Computed values

[DFT-r2SCAN] Na2LiInBr2Cl4 (space group P1), +1.6% uniaxial strain along [100]: calculated Eg = 3.91 eV
[DFT-HSE06] ordered Ba₀.₅Ca₀.₅AuAs₀.₇₅P₀.₂₅ (space group Cm, monoclinic), external pressure of 3 GPa: calculated Eg = 0.00 eV
[DFT-HSE06] ordered Pt₄PdZn₀.₅Hg₀.₅ (space group I4/mmm, tetragonal): calculated Eg = 0.00 eV
[DD-r²SCANH] SrS₂O₆ (space group R3, rhombohedral): calculated Eg = 9.84 eV
[DFT-HSE06] LaYCN2O2 (space group P3m1): calculated Eg = 5.14 eV
[HSEsol] RbScTe2 (space group P63/mmc): calculated Eg = 1.53 eV
[DFT (LDA)] GaAl4As5 (space group I-4m2): calculated Eg = 1.30 eV
[r²SCAN+rVV10] VRh2Ni (space group P4/mmm), on the lattice of TiRh2Ni (remark: doubtful): calculated Eg = 0.00 eV
[rev-vdW-DF2] YTi3 (space group Cmcm): calculated Eg = 0.00 eV
[GAM] Li₂TlInI₄ (lithium thallium indium iodide) (space group P2/m, monoclinic): calculated Eg = 1.75 eV
[HSEsol] Cu-Co-Ni compound CuCo₂Ni₂ (space group C2/m, monoclinic) (remark: doubtful: the cell isn't fully relaxed): calculated Eg = 0.00 eV
[PBEsol+DMFT] Ta₂V₂CN₃ (space group Pmm2, orthorhombic): calculated Eg = 0.00 eV
[DFT-HSE06] LaCuOTe (space group P4/nmm, tetragonal): calculated Eg = 2.31 eV; vs measured: band gap 2.4 eV (powder, optical measurement)
[DFT (LDA)] SrO₂ (strontium oxide) (space group C2/c, monoclinic), external pressure of 10 GPa: calculated Eg = 2.62 eV
[DFT-HSE06] Mn-Fe-Zn compound MnFeZn₂ (space group Fm3̄m, cubic): calculated Eg = 0.00 eV
[HSE12s+SOC] HfTaN (space group Pmn21): calculated Eg = 0.00 eV
[r²SCAN+SOC] AlAgSeS (space group P3m1): calculated Eg = 1.41 eV
[DFT-HSE06] Ca-Sc-Au compound CaSc₂Au₃ (space group P4/mmm, tetragonal), using the CaY₂Au₃ cell parameters: calculated Eg = 0.00 eV
[HSE06+D3] TeAsI (space group P6₃mc, hexagonal): calculated Eg = 1.50 eV
[DFT-HSE06] Cu2CdCl4 (space group P-42m): calculated Eg = 2.46 eV
[vdW-DF-cx] ordered In₀.₅Al₀.₅BN₂ (space group Pm, monoclinic), uniaxially strained by -0.75% along [001]: calculated Eg = 2.42 eV
[DFT-HSE06] cubic SrCl₂: calculated Eg = 6.58 eV; vs measured: band gap 7.5 eV (Cl K and L2)
[DFT (LDA)] Mg₃Mn₃Se₄Te₂ (space group P3m1, trigonal) (remark: not the ground state): calculated Eg = 0.00 eV
[DFT-HSE06] HfAu₄Si (hafnium gold silicide) (space group Cmmm, orthorhombic): calculated Eg = 0.00 eV
[DD-RSH-CAM] CaO₄Br₂ (space group Ccce, orthorhombic): calculated Eg = 5.50 eV
[DFT-HSE06] chalcopyrite ZnSiAs2 (space group I-42d): calculated Eg = 1.82 eV; vs measured: band gap 1.74 eV
[DFT-HSE06] LiPtGa (space group P63/mmc), on the lattice of ZrPtGa: calculated Eg = 0.00 eV
[PBE0] GdVO₄ (gadolinium vanadium oxide) (space group I4₁/amd, tetragonal): calculated Eg = 5.32 eV
[DFT-HSE06] InGa₂Al₃P₆ (indium gallium aluminum phosphide) (space group Pmm2, orthorhombic): calculated Eg = 2.03 eV
[HISS+SOC] Ag-Ga compound Ag₃Ga₂ (space group P3̄m1, trigonal): calculated Eg = 0.00 eV
[PBE0] ordered MgSe₀.₅Te₀.₅ (space group P3m1, trigonal): calculated Eg = 3.28 eV
[EV93] Ga₄C₃ (gallium carbide) (space group R3̄m, rhombohedral), (0001)-plane biaxial strain: +1.6%, cell clamped out of plane: calculated Eg = 0.54 eV